{"formula": "AgBaTeF", "sg": "P4/nmm", "xc": "an independent-particle absorption spectrum (r2SCAN+rVV10, shifted to HSE06's gap)", "birefringence value (Δn) at λ = 589 nm": 0.116, "index of refraction n for 589 nm light": 2.65, "theoretical absorption onset offset E_onset − E_g [eV]": 0.05}
{"formula": "NaBiS2", "sg": "I41/amd", "experiment": "NaBiS2 (alloy, Fm-3m): band gap 1.4 eV (nanostructure, optical absorption)", "xc": "HSE", "theoretical band gap [eV]": 1.2}
{"formula": "YSeS", "sg": "P4/nmm", "xc": "GGA-PBEsol", "formation energy from the elements [eV atom⁻¹]": -1.8}
{"formula": "Bi2MgGeTe5", "sg": "P3m1", "xc": "r²SCAN", "formation energy from the elements [eV atom⁻¹]": -0.4}
{"formula": "Li2CuSi", "sg": "F-43m", "xc": "GGA-PBEsol", "square-wire resistivity ρ (w = 8 nm, T = 300 K) [μΩ cm]": 16.6, "electron–phonon resistivity ρ_e-ph at room temperature times mass density [μΩ cm g/cm³]": 23.1}
{"formula": "Li6BeO4", "sg": "Pban", "case": "temperature: 300, bands: hse06, carriers: holes, doping: 19", "xc": "derived from HSE06 and from r2SCAN's bands fitted to HSE06's (with spin-orbit coupling)", "theoretical band gap in the presence of spin-orbit coupling [eV]": 7.20}
{"formula": "TiH", "sg": "Fm-3m", "xc": "r²SCAN", "volume per atom [Å3/atom]": 9}
{"formula": "Tl3SCl", "sg": "C2/m", "xc": "strained cells' levels (r2SCAN, without spin-orbit coupling)", "electron DP constant [eV]": 1.2}
{"formula": "NaSnTeI", "sg": "Pmm2", "xc": "r2SCAN+rVV10 with independent particles and G0W0's gap", "ion-clamped dielectric constant within the independent-particle approximation (IPA)": 15.89, "spread in the absorption edge across light polarizations [eV]": 0.25, "theoretical maximum solar cell efficiency for a film 500 nm thick [%]": 29.2}
{"formula": "NaBrO3", "sg": "P213", "experiment": "density 3.339 g/cm³ (cubic, single crystal, 298 K)", "xc": "r²SCAN", "crystal density [g/cm3]": 3.38, "E_hull (compound itself excluded from the hull) [meV atom⁻¹]": 127, "cohesive energy [eV atom⁻¹]": 2.80}
{"formula": "MgSnGeO5", "sg": "C2/c", "xc": "r²SCAN", "magnetic moment [μ_B/atom]": 0.0}
{"formula": "TlBa2NbO6", "sg": "Fm-3m", "xc": "r²SCAN", "CBM effective mass [m0]": 0.34}